Calculated properties

Compound & Symmetry & Functional & Remark & Result & experiment \\
\hline
Sc$_{2}$MgIr$_{2}$ & Immm & r²SCAN & - & free-carrier plasma energy without interband screening 3.95 eV; smallest eigenvalue of the unscreened plasma frequency tensor 3.40 eV; lowest volume plasmon energy E$_{p}$ 10.95 eV; solar absorptance of an opaque sample 46 %; visible light transmittance of a 10 nm film 27 %; spectral width of the indefinite-permittivity range 0.00 eV & - \\
NaLiMnTe$_{2}$ & P3m1 & r2SCAN+rVV10 shifted to the HSE06 gap & - & refractive index perpendicular to the c axis at 589 nm 2.55; c-axis refractive index at 589 nm 2.56 & - \\
Pd$_{3}$Ag$_{4}$Au$_{4}$ & Immm & r²SCAN & - & real part of the dielectric function at 633 nm -8.3; optical dielectric constant (imaginary part, 633 nm) 13 & - \\
V$_{4}$CuGaC$_{2}$ & P$\bar{6}$m2 & r²SCAN & - & CIELAB lightness 76; colour parameter a* 0.00; CIELAB b* (+ yellow, − blue) -1; CIE 1976 a,b chroma 1 & - \\
Ni$_{5}$AlP & P4/mmm & r²SCAN & - & ρλ along the worst axis 34.4 ×10⁻¹⁶ Ω m² & - \\
RbGaGeS$_{4}$ & P2$_{1}$ & r2SCAN+rVV10 & - & average atomic basin volume of rubidium from Bader analysis 28.9 Å^3; average atomic basin volume of gallium from Bader analysis 12.4 Å^3; average atomic basin volume of germanium from Bader analysis 12.7 Å^3; average atomic basin volume of sulfur from Bader analysis 33.5 Å^3 & - \\
Cu & Fm-3m & r²SCAN & - & volume per atom 11.4 Å^3/atom & volume = 11.81 Å³/atom (diffraction) \\
MnPuF$_{6}$ & Fm$\bar{3}$m & HSE & - & largest absolute integrated magnetization in any Mn atomic sphere 4.20 μB; largest absolute integrated magnetization in any Pu atomic sphere 3.64 μB & - \\
ScSn & Cmcm & r²SCAN & - & electric field gradient V$_{zz}$ at Sc -0.19 ×10²¹ V/m²; EFG asymmetry parameter η at the Sc site 0.18; magnitude of C$_{Q}$(Sc) 0.998 MHz; highest zero-field quadrupole resonance frequency of the Sc nuclei 0.213 MHz; electric field gradient V$_{zz}$ at Sn -11.9 ×10²¹ V/m²; EFG asymmetry parameter η at the Sn site 0.57 & - \\
NaPdPu$_{2}$S$_{4}$ & Cmcm & r²SCAN & - & density of states at the Fermi energy including spin-orbit interaction 0.75 per eV per atom & - \\
Sc$_{2}$MgPd & P4/mmm & r²SCAN & - & Sc 3d PDOS at E$_{F}$ (states/eV/Sc atom) 0.78; Pd 4d PDOS at E$_{F}$ (states/eV/Pd atom) 0.16 & - \\
ZrTi$_{2}$ZnC & P4/mmm & r²SCAN & - & electronic density of states at the Fermi level N(E$_{F}$) 0.43 per eV per atom & - \\
Ti4Mn3Co & Pmmm & r²SCAN & - & volume per atom 13.7 Å^3/atom & - \\
V$_{3}$Cr$_{3}$Si$_{2}$ & Pmm2 & r²SCAN & - & plasma energy ħω_p 2.79 eV; r.m.s. Fermi speed 2.93 ×10⁵ m/s; ρ$_{0}$ × λ 19.1 ×10⁻¹⁶ Ω m²; minimum plasma frequency 2.24 eV; maximum plasma energy ħω_p 3.50 eV; ρλ product along the best axis 12.3 ×10⁻¹⁶ Ω m² & - \\
ScZn12 & I4/mmm & r²SCAN & - & imaginary part of the interband dielectric function at 3 eV 24; imaginary part of the interband dielectric function at 5 eV 4.0 & - \\
Zr$_{2}$PdPt$_{5}$ & Pbam & r²SCAN & - & Zr 4d orbital occupancy per atom 2.9; E$_{F}$-referenced center of mass of the occupied Zr 4d partial DOS -4.58 eV; Pd 4d orbital occupancy per atom 9.2; E$_{F}$-referenced center of mass of the occupied Pd 4d partial DOS -4.19 eV; Pt 5d orbital occupancy per atom 9.0; E$_{F}$-referenced center of mass of the occupied Pt 5d partial DOS -4.47 eV & - \\
SbH3SO4F6 & P-1 & r2SCAN+rVV10 & - & electron effective mass m* 1.10 m_0 & - \\
Sr$_{2}$YPaN$_{4}$ & P2/m & r²SCAN & - & N 2p orbital occupancy per atom 4.2; centroid of the occupied N 2p PDOS (E$_{VBM}$ = 0) -1.54 eV & - \\
U$_{2}$PtC$_{2}$ & I4/mmm & r²SCAN & - & average interband ε₂ between 800 and 2500 nm 25 & - \\
BaCa$_{2}$MgAu$_{4}$ & R$\bar{3}$m & r²SCAN & - & real part of the dielectric function at 633 nm -8.7; optical dielectric constant (imaginary part, 633 nm) 11 & - \\
Cs3K2CuSb2 & R-3m & r2SCAN+rVV10 & - & electron effective mass m* 0.41 m_0 & - \\
CuMg$_{2}$(AsO$_{4}$)$_{2}$ & P$\bar{1}$ & r²SCAN & - & volume per atom 11.9 Å^3/atom & - \\
NdRuSi & P4/nmm & r²SCAN & - & λ at the reflectance dip 640 nm; reflectivity at the dip 40 % & - \\
EuIr2Si2 & I4/mmm & r²SCAN & metallic, and in good metals electrons carry most of the heat & bulk-to-shear modulus ratio 1.36; longitudinal wave speed c$_{L}$ 4.98 km/s; transverse sound velocity 3.03 km/s; v$_{m}$ 3.35 km/s; Debye temperature (Θ$_{D}$) 387 K; κ$_{L}$,min 0.93 W m-1 K-1 & Debye temperature = 270 K (single crystal, calorimetric, low-temperature specific heat) \\